{"formula": "MgAl2SiO6", "sg": "No. 164", "case": "-1.5% equibiaxial strain in (0001)", "xc": "PBEsol+D3(BJ)", "calculated smallest valence-to-conduction band gap at the same k-point [eV]": 1.942}
{"formula": "Ba2TiSnO6", "sg": "No. 25", "case": "at a pressure of 12 GPa", "xc": "HSE06", "calculated smallest valence-to-conduction band gap at the same k-point [eV]": 4.006}
{"formula": "Cd2ZnSe3", "sg": "No. 119", "case": "-3% equibiaxial strain in (001)", "xc": "PBE0@PBE", "calculated smallest valence-to-conduction band gap at the same k-point [eV]": 2.133, "measured": "unstrained Cd2ZnSe3 (alloy, P63mc): band gap 1.99 eV (295 K, photoluminescence)"}
{"formula": "InGa2P3", "sg": "No. 156", "case": "ε_[0001] = -3%, uniaxial", "xc": "HSE06@PBE", "calculated smallest valence-to-conduction band gap at the same k-point [eV]": 1.704}
{"formula": "InS", "case": "two-dimensional (2D) nanosheet, uniaxial strain of +3.2% in the sheet plane, transverse to the shortest primitive vector", "xc": "HSE06+D3(BJ)-ATM", "calculated smallest valence-to-conduction band gap at the same k-point [eV]": 2.693}
{"formula": "CaZnO2", "sg": "No. 156", "xc": "PBEsol", "calculated smallest valence-to-conduction band gap at the same k-point [eV]": 1.375}
{"formula": "ordered GaSe0.75S0.25", "sg": "No. 156", "xc": "LDA", "calculated smallest valence-to-conduction band gap at the same k-point [eV]": 0.749}
{"formula": "ordered Sn0.25Si0.25Ge0.5", "sg": "No. 115", "xc": "PW91", "remark": "doubtful: the gap is so narrow that the bands may be crossed or inverted", "calculated smallest valence-to-conduction band gap at the same k-point [eV]": 0.202}
{"formula": "SrCaSn2O6", "sg": "P4/mmm", "xc": "r2SCAN", "calculated smallest valence-to-conduction band gap at the same k-point [eV]": 3.276}
{"formula": "SnSi5C6", "sg": "No. 156", "xc": "HSE03", "calculated smallest valence-to-conduction band gap at the same k-point [eV]": 3.120}
{"formula": "CaHfTa2O8", "sg": "No. 3", "case": "ε_[001] = -0.8%, uniaxial", "xc": "HSE06@PBE", "calculated smallest valence-to-conduction band gap at the same k-point [eV]": 5.977}
{"formula": "AgYF2I2", "sg": "No. 160", "xc": "PBE0", "calculated smallest valence-to-conduction band gap at the same k-point [eV]": 2.546}
{"formula": "YCrO3", "sg": "No. 167", "xc": "HSE06", "calculated smallest valence-to-conduction band gap at the same k-point [eV]": 4.577, "largest on-site spin moment [Bohr magnetons]": 2.830, "measured": "YCrO3 (Pnma): ordered moment 2.96 μB (for Cr, 4.2 K)"}
{"formula": "ordered Cd0.5Zn0.5S", "sg": "No. 156", "xc": "GW (G0W0@LDA)", "calculated smallest valence-to-conduction band gap at the same k-point [eV]": 2.507}
{"formula": "Cd2Bi2Se5", "sg": "No. 164", "xc": "HSE06", "calculated smallest valence-to-conduction band gap at the same k-point [eV]": 0.897}
{"formula": "ordered CsSn0.5Ge0.5I3", "sg": "No. 83", "xc": "PBE0@PBE", "calculated smallest valence-to-conduction band gap at the same k-point [eV]": 1.299, "measured": "CsSn0.5Ge0.5I3 (alloy, R3m): band gap 1.5 eV (film, optical absorption)"}
{"formula": "ordered Ge0.25Si0.75", "sg": "No. 115", "xc": "HSE06", "calculated smallest valence-to-conduction band gap at the same k-point [eV]": 1.278}
{"formula": "tetragonal perovskite PbTiO3", "case": "ε_[001] = +1.6%, uniaxial", "xc": "PBE0", "calculated smallest valence-to-conduction band gap at the same k-point [eV]": 4.584}
{"formula": "ordered CaZr0.5Ti0.5O3", "sg": "No. 123", "case": "in the unit cell of Sr2ZrTiO6", "xc": "r2SCAN+rVV10", "calculated smallest valence-to-conduction band gap at the same k-point [eV]": 2.366}
{"formula": "ordered Sn1.5Ge0.5SiN4", "sg": "No. 44", "case": "-2.4% equibiaxial strain in (010)", "xc": "WC", "calculated smallest valence-to-conduction band gap at the same k-point [eV]": 0.684}
{"formula": "In3BN4", "sg": "No. 156", "xc": "PBEsol0", "calculated smallest valence-to-conduction band gap at the same k-point [eV]": 1.771}
{"formula": "HfSnO4", "sg": "P2/c", "xc": "PBE", "calculated smallest valence-to-conduction band gap at the same k-point [eV]": 3.411}
{"formula": "Ca2Mg4PBi3", "sg": "No. 156", "xc": "LDA", "calculated smallest valence-to-conduction band gap at the same k-point [eV]": 0.447}
{"formula": "ordered Ga0.8Al0.2P0.4As0.6", "sg": "No. 160", "case": "-1% equibiaxial strain in (0001)", "xc": "LDA", "calculated smallest valence-to-conduction band gap at the same k-point [eV]": 0.978}